{"formula": "MgCo2O4", "sg": "Fd-3m", "case": "started as Fd-3m", "xc": "MACE-MPA-0 (machine-learned potential)", "θD^el [K]": 550.8}
{"formula": "monoclinic In4P2AsSb", "sg": "No. 8", "xc": "PBEsol", "remark": "doubtful", "θD^el [K]": 246.2}
{"formula": "K2MgSnF6", "sg": "C2/m", "xc": "PBE", "θD^el [K]": 298.1}
{"formula": "fcc elemental iron", "xc": "PBE", "remark": "not the ground state", "θD^el [K]": 602.6, "expt.": "Fe (Im-3m): Debye temperature 470 K (compiled low-temperature limit)"}
{"formula": "monoclinic SnGe4Si7", "sg": "No. 8", "xc": "SevenNet-0 (machine-learned potential)", "θD^el [K]": 342.0}
{"formula": "wurtzite carborundum", "xc": "PBEsol", "θD^el [K]": 1136, "expt.": "SiC (3C, F-43m): Debye temperature 1200 K"}
{"formula": "InGa2P3", "sg": "P3m1", "xc": "PBE", "θD^el [K]": 367.7}
{"formula": "orthorhombic GaAlIn2Sb3As", "sg": "No. 38", "xc": "PET-OMat-S+D3(BJ) (machine-learned potential)", "θD^el [K]": 227.1}
{"formula": "orthorhombic Al3As2Sb", "sg": "No. 44", "xc": "PET-OMAD-S (machine-learned potential)", "θD^el [K]": 334.6}
{"formula": "orthorhombic Zn3S2Se", "sg": "No. 44", "xc": "PBEsol", "θD^el [K]": 323.9}
{"formula": "trigonal Na2BaS2", "sg": "No. 164", "xc": "PBEsol", "θD^el [K]": 291.9}
{"formula": "InGa2B2N5", "sg": "I-4m2", "xc": "PBEsol", "θD^el [K]": 722.3}
{"formula": "InGaAl4N6", "sg": "Cm", "xc": "PET-MAD-S 1.6 (machine-learned potential)", "θD^el [K]": 718.7}
{"formula": "monoclinic AlIn4N2As3", "sg": "No. 5", "xc": "PET-MAD-S 1.6 (machine-learned potential)", "θD^el [K]": 316.9}
{"formula": "trigonal Al2PAs", "sg": "No. 156", "xc": "PBE", "θD^el [K]": 441.1}
{"formula": "tetragonal manganese monoselenide", "sg": "No. 119", "xc": "PBE", "θD^el [K]": 196.6, "expt.": "MnSe (cubic, Fm-3m): Debye temperature 360 K"}
{"formula": "orthorhombic ZrPN3", "sg": "No. 38", "xc": "PBEsol", "θD^el [K]": 537.8}
{"formula": "orthorhombic Al6MoNb", "sg": "No. 65", "xc": "r²SCAN", "θD^el [K]": 613.0}
{"formula": "orthorhombic Al3NPAs", "sg": "No. 44", "xc": "PET-MAD-S 1.6 (machine-learned potential)", "θD^el [K]": 551.9}
{"formula": "tetragonal NbZrBa2O6", "sg": "No. 123", "xc": "PBE", "θD^el [K]": 508.8}
{"formula": "monoclinic Ge3C", "sg": "No. 8", "xc": "PET-MAD-S 1.6 (machine-learned potential)", "θD^el [K]": 435.9}
{"formula": "cubic barium zirconium oxide", "sg": "No. 221", "xc": "PBEsol", "θD^el [K]": 534.6, "expt.": "Debye temperature 544 K (from elastic constants, ultrasonic pulse echo)"}
{"formula": "B2 nickel monoaluminide", "sg": "No. 221", "xc": "MEAM (force field)", "θD^el [K]": 507.0}
{"formula": "tetragonal TaTiC2", "sg": "No. 123", "xc": "r²SCAN", "θD^el [K]": 721.1}
{"formula": "monoclinic Cu7InO4", "sg": "No. 12", "xc": "PBEsol", "θD^el [K]": 151.1}
{"formula": "rock-salt aluminium nitride", "xc": "MEAM (force field)", "θD^el [K]": 1180, "expt.": "AlN (wurtzite, P63mc): Debye temperature 1150 K"}
{"formula": "tetragonal MnCaS2", "sg": "No. 141", "xc": "PBE", "θD^el [K]": 401.4}
{"formula": "Zn6S3Te2Se", "sg": "P31m", "xc": "PBE", "θD^el [K]": 272.2}
{"formula": "Cu2STe", "sg": "Cm", "xc": "MACE-MPA-0 (machine-learned potential)", "remark": "doubtful", "θD^el [K]": 177.6}
{"formula": "hexagonal close-packed titanium", "xc": "PBEsol", "θD^el [K]": 402.7, "expt.": "Debye temperature 420 K (compiled low-temperature limit)"}
{"formula": "tetragonal TaHfC2", "sg": "No. 123", "xc": "PBE", "θD^el [K]": 570.5}
{"formula": "rhombohedral WTiLi2O6", "sg": "No. 146", "xc": "PW91", "θD^el [K]": 443.2}